When lithium sulfide in P6_3/mmc is calculated with PBEsol+D3(BJ), the B0 is 45 GPa. As measured, Li2S (Fm-3m) has a bulk modulus of 52 GPa. We ran TASK on Sb4SSe3Te2 in R3m (-3% biaxial (0001) strain at constant perpendicular cell length) (remark: doubtful) and found that its average electron effective mass is 0.26 m0. We ran PBEsol on Si2GeC3 in Cm (+1.6% biaxial (100) strain at constant perpendicular cell length) (remark: doubtful) and found that its average electron effective mass is 0.39 m0. When LaAg2AlPb in I4mm (I4mm order with 50% unlike pairs) is calculated with r2SCAN, the density of electronic states g(E) within roughly 0.4 eV on either side of the Fermi level is 0.394 states/eV per atom. When ordered Sr0.5Ba0.5O2 in C2/m is calculated with MACE-MPA-0 (machine-learned potential), the formation energy from the elements is -2.04 eV/atom. We ran PET-OMat-S (machine-learned potential) on GeFe2O4 in Fd-3m ((111) plane strained biaxially by -1%) and found that its mean atomic volume is 10.9 Å3/atom. In the lab, unstrained GeFe2O4 (Fd-3m) shows a volume of 10.63 Å³/atom (diffraction). We ran HSE06 on BaCo3Ni2 in P6/mmm (remark: doubtful: the cell isn't fully relaxed) and found that its density of electronic states g(E) within roughly 0.2 eV on either side of the Fermi level is 0.334 states/eV per atom, its near-EF spin polarization is -41.25 % and its maximum local spin moment is 2.083 Bohr magnetons. When Ti6NbAl5 in P2/m (P = 8 GPa) is calculated with r2SCAN, the mean atomic volume is 15.4 Å3/atom. We ran PBEsol on MnRh5Co2 in I4/mmm and found that its transverse sound velocity vt of the polycrystalline aggregate is 3.556 km/s and its θD from elastic constants is 505.8 K. We ran PET-MAD-S 1.6 (machine-learned potential) on barium hexafluorosilicate in R-3 and found that its mean atomic volume is 13.5 Å3/atom. Measurements on BaSiF6 (R-3m) find a volume of 13.08 Å³/atom (diffraction). When Ba2RhPdSn4 in Amm2 (-1.5% biaxial strain in the (100) plane) is calculated with r2SCAN, the d_max from Pd to its first coordination shell is 2.793 Å and the strain along the (100) plane normal is 1.588 %. We ran PBEsol on Co3Pd in P-6m2 and found that its μ_orb of the most magnetic element is 0.087 Bohr magnetons.